crystal	space group	case	experimental value	theory	remark	result
hexagonal close-packed rhenium	-	+1.6% uniaxial strain parallel to [1-100]	-	PET-OMat-S (machine-learned potential)	-	minimum optical phonon frequency ω_min at the Γ point (imaginary modes negative) 105.3 cm⁻¹
YSc2AlN4 (yttrium scandium aluminum nitride)	P2/m, #10	-	-	DFT (PBE)	-	calculated VBM–CBM gap 0.30 eV
ZrWSe3Te	P3m1, #156	-	-	SCAN	-	density of states within about 0.2 eV of the Fermi energy 0.342 states/eV per atom
Sn3S4Se2	-	ultrathin sheet, in-plane uniaxial ε = +1.5%, ⊥ shortest lattice translation	-	PBE+D3	-	calculated VBM–CBM gap 0.97 eV
MgZnBi4O12 (magnesium zinc bismuth oxide)	Pm, #6	ε_biax = -0.8% in the (001) plane	-	PET-OMat-S+D3(BJ) (machine-learned potential)	-	V/N 13.5 Å³/atom
In4SeS3	Pm, #6	-	-	PET-OMAD-S+D3(BJ) (machine-learned potential)	without LO-TO splitting	highest optical phonon frequency at Γ 304 cm⁻¹
Pt-Ag compound PtAg	P4/mmm, #123	-	-	r2SCAN meta-GGA	-	density of states within about 0.2 eV of the Fermi energy 0.519 states/eV per atom
Be4Se3S	P-43m, #215	ε_biax = -2% in the (111) plane	-	DFT-LDA	doubtful; without LO-TO splitting	highest optical phonon frequency at Γ 688 cm⁻¹
NaBiZr2O6 (sodium bismuth zirconium oxide)	R3, #146	-	-	DFT (PBEsol)	-	V/N 13.5 Å³/atom
Hg3SSe2	I-4m2, #119	using the Cd3SSe2 cell parameters	-	PBE0	doubtful: the run may have ended in a false, metastable or unconverged electronic or spin state	calculated minimum vertical band gap 0.289 eV
ScPb2NbO6 (scandium lead niobium oxide)	Pmm2, #25	-	ScPb2NbO6 (alloy, Pm-3m): band gap = 3.2 eV (optical absorption edge)	revTPSS	-	calculated minimum vertical band gap 2.428 eV
Pb5S4Se	C2/m, #12	-	-	DFT (PBE)	-	V/N 27.6 Å³/atom
MnTe	F-43m	at 3 GPa	MnTe (P63/mmc) at ambient pressure: ordered moment = 4.62 μB (single crystal, for Mn, 2 K, single-crystal neutron diffraction)	HSE06 hybrid DFT	-	largest atomic spin magnetic moment 4.527 μB
CdSbS2Br	C2/m, #12	+3% uniaxial strain parallel to [100]	-	DFT-LDA	-	calculated minimum vertical band gap 1.373 eV
CoPt3Ni2Si3	I-4m2	-	-	r2SCAN meta-GGA	-	heat of formation -0.14 eV per atom
divanadium pentoxide (V2O5)	C2/m, #12	-	V2O5 (Pmmn): optical gap = 2.31 eV (powder, diffuse reflectance)	DFT (PBEsol)	-	calculated VBM–CBM gap 1.52 eV
BiNbO4	Cmmm	-	-	DFT (PBEsol)	-	minimum optical phonon frequency ω_min at the Γ point (imaginary modes negative) -172.2 cm⁻¹; direction-averaged optical dielectric constant 7.918
hexagonal lanthanum trichloride	-	at a pressure of 4 GPa	-	DFT (PBEsol)	-	V/N 23.5 Å³/atom
elemental iron (Fe)	Im-3m, #229	-	saturation moment per atom = 2.22 μB (ground state)	WC	-	net magnetization 2.02 μB per atom
Sr2LaRuO6 (strontium lanthanum ruthenium oxide)	R-3, #148	ε_biax = -1.5% in the (11-20) plane	-	DFT (PBE)	-	c lattice constant 13.99 Å; mass per unit volume 5.726 g cm⁻³; average nearest-neighbor distance ⟨d_NN⟩ 2.114 Å; shortest O–neighbor distance in the first coordination shell 1.965 Å; first-shell O bond distance (max.) 1.981 Å; out-of-plane strain ε_⊥ for the (11-20) orientation 1.250 %
InGaAlAs3 (indium gallium aluminum arsenide)	P3m1, #156	-	-	PBE0	-	calculated VBM–CBM gap 1.70 eV
ScGe2SbTe5	P3m1, #156	-	-	rev-vdW-DF2	-	V/N 29.2 Å³/atom
HfSnO4 (hafnium tin oxide)	R-3m, #166	-	-	HSE06@PBE	-	calculated VBM–CBM gap 3.85 eV
Mo4SSe7	P3m1	+1% biaxial strain in the (0001) plane	-	r2SCAN+D3(BJ)	-	conduction-band effective mass 0.64 m0
GeSi3O8	Fmm2	-	-	r2SCAN meta-GGA	-	V/N 18.3 Å³/atom
Mg4SnGeSi2N8	P1	+2.25% uniaxial strain along [100]	-	DFT (PBE)	-	elastic strain energy 4.043 meV atom⁻¹; uniaxial stress σ (positive in tension) 5.025 GPa
K2PdC2 (potassium palladium carbide)	P-3m1, #164	ε_biax = -0.75% in the (10-10) plane	-	r2SCAN meta-GGA	doubtful	conduction-band effective mass 0.37 m0
KFe2BiAs (potassium iron bismuth arsenide)	I4mm, #107	-	-	WC	-	density of states within about 0.2 eV of the Fermi energy 0.470 states/eV per atom; near-E_F spin polarization 11.80 %; largest atomic spin magnetic moment 2.064 μB
low quartz (silicon(IV) oxide)	-	-	-	BKS (force field)	-	minimum optical phonon frequency ω_min at the Γ point (imaginary modes negative) 169.8 cm⁻¹
TiNbVN3 (titanium niobium vanadium nitride)	P3m1, #156	-	-	PET-OMat-S (machine-learned potential)	-	V/N 9.9 Å³/atom
Al3PAsSb	Cm	-	-	PET-OMat-S+D3(BJ) (machine-learned potential)	without LO-TO splitting	highest optical phonon frequency at Γ 419 cm⁻¹
FeSr2O3Cl	P4/nmm, #129	treated as non-magnetic	-	DFT (PBE)	doubtful: it includes the strain energy of another functional's geometry	E − E_FM (reference started ferromagnetic) 1165 meV per Fe atom